{"formula": "rhombohedral KBa2O6Cl", "sg": "R-3m", "xc": "DFT-HSE06", "average volume per atom [A^3/atom]": 14.0}
{"formula": "tetragonal Hf2AgAs4", "sg": "P-4m2", "xc": "PET-MAD-S 1.6 (machine-learned potential)", "average volume per atom [A^3/atom]": 19.7}
{"formula": "YAuO2", "sg": "P63/mmc", "case": "-1.5% uniaxial strain along [11-20]", "xc": "AM05", "conduction-band effective mass [m0]": 0.47}
{"formula": "hexagonal HfZrAl", "sg": "P63/mmc", "xc": "BEEF-vdW", "average volume per atom [A^3/atom]": 20.3}
{"formula": "tetragonal FeSn4", "sg": "P4/mcc", "xc": "DFT-PBEsol", "unit-cell parameter a [angstrom]": 6.112, "c-axis lattice parameter [angstrom]": 5.882, "mass density [g/cm^3]": 8.020, "average nearest-neighbor distance [angstrom]": 2.669}
{"formula": "HfZr7C4P", "sg": "R3m", "xc": "DFT-r2SCAN", "electronic DOS in a window of about ±0.4 eV centered on the Fermi energy [states/eV per atom]": 0.370, "Voigt–Reuss–Hill shear modulus [GPa]": 89.53, "VRH-averaged elastic modulus E [GPa]": 220.7, "elastic stiffness constant C11 [GPa]": 314.1, "elastic stiffness constant C12 [GPa]": 73.22, "elastic stiffness constant C13 [GPa]": 68.47}
{"formula": "tetragonal W2MnPtNi2", "sg": "P4mm", "case": "+1.6% biaxial (100) strain at constant perpendicular cell length", "xc": "DFT-r2SCAN", "net spin moment [μB per atom]": 0.00}
{"formula": "hexagonal NbMo2Se4Te2", "sg": "P-6m2", "xc": "HSE12", "computed energy gap [eV]": 0.00}
{"formula": "VNbO5", "sg": "P4/nmm", "xc": "TASK", "median photon energy of the optical transitions [eV]": 6.881}
{"formula": "tetragonal Zr3Sb", "sg": "I-4", "xc": "DFT-PBEsol", "E_f [eV per atom]": -0.54}
{"formula": "tetragonal WCo2Rh", "sg": "I4/mmm", "case": "pressure: 5 GPa", "xc": "DFT (LDA)", "electronic DOS in a window of about ±0.4 eV centered on the Fermi energy [states/eV per atom]": 1.577, "maximum site-projected spin moment [μB]": 0.147}
{"formula": "orthorhombic InSnBi", "sg": "Pnma", "xc": "AM05", "electronic DOS in a window of about ±0.4 eV centered on the Fermi energy [states/eV per atom]": 0.537}
{"formula": "cubic TiRh7", "sg": "Fm-3m", "case": "+1% biaxial strain parallel to (110)", "xc": "DFT-r2SCAN", "mass density [g/cm^3]": 11.38, "average nearest-neighbor distance [angstrom]": 2.678, "distance from titanium to the closest atom in its first coordination shell [angstrom]": 2.678, "longest Ti–neighbour distance in the first coordination sphere [angstrom]": 2.720, "εzz (z normal to the (110) plane) [%]": -0.562}
{"formula": "tetragonal Nb6IrCo", "sg": "I4/mmm", "xc": "PET-OMat-S (machine-learned potential)", "E_f [eV per atom]": -0.14}
{"formula": "orthorhombic CrAu2", "sg": "Pnma", "case": "pressure: 6 GPa", "xc": "DFT-PBEsol", "longest Au–neighbour distance in the first coordination sphere [angstrom]": 2.855, "relative volume change [%]": -3.558}
{"formula": "rhombohedral LuSF", "sg": "R-3m", "case": "[0001]–[11-20] shear strain: +2.25%", "xc": "DFT-PBEsol", "lowest ω_opt(Γ) (< 0 if imaginary) [cm⁻¹]": 42.98, "average high-frequency dielectric constant": 5.201, "n_avg (long-wavelength limit, mean over directions)": 2.281}
{"formula": "tetragonal Cd3Hg2S3Te2", "sg": "I-4m2", "xc": "DFT-HSE06", "average volume per atom [A^3/atom]": 29.3}
{"formula": "monoclinic HgMg2Zn2SeTe4", "sg": "Cm", "case": "+2% biaxial strain parallel to (010)", "xc": "DFT-HSE06", "computed Eg^dir [eV]": 0.962}
{"formula": "NiZn2O4", "sg": "Imma", "case": "-2.25% biaxial strain in the (010) plane", "xc": "DFT-r2SCAN", "average volume per atom [A^3/atom]": 9.9}
{"formula": "hexagonal ZrCo3B2", "sg": "P6/mmm", "xc": "DFT-PBEsol", "electronic DOS in a window of about ±0.2 eV centered on the Fermi energy [states/eV per atom]": 0.547}
{"formula": "CrB-type manganese monoboride", "case": "-1.6% biaxial strain parallel to (010)", "xc": "DFT-PBEsol", "average volume per atom [A^3/atom]": 7.9, "expt.": "unstrained MnB (Pnma): volume 8.59 Å³/atom (300 K, diffraction)"}
{"formula": "C2H4O2SSe", "sg": "Pc", "case": "at 1.5 GPa", "xc": "r2SCAN+D3(BJ)", "remark": "without LO-TO splitting", "highest optical phonon frequency at Γ [cm⁻¹]": 3214}
{"formula": "rhombohedral Li2MgZnN2", "sg": "R3m", "xc": "mTASK", "conduction-band effective mass [m0]": 0.25}
{"formula": "trigonal Ta4Mo2C3", "sg": "P3m1", "xc": "DFT-PBEsol", "bulk modulus [GPa]": 275}